Calculated properties

rhombohedral BeY₂N₂S (No. 166) was studied in G0W0@r2SCAN, where its least direct gap by G0W0 from r2SCAN equals 4.44 eV and its excess of the least direct gap over the band gap by G0W0 from r2SCAN equals 0.42 eV.
Within G0W0@r2SCAN, zinc-blende GaP (F-43m) is found to have a least direct gap by G0W0 from r2SCAN of 2.89 eV and an excess of the least direct gap over the band gap by G0W0 from r2SCAN of 0.47 eV. In the lab, it shows a smallest direct gap of 2.78 eV (E0 end point of the alloy series).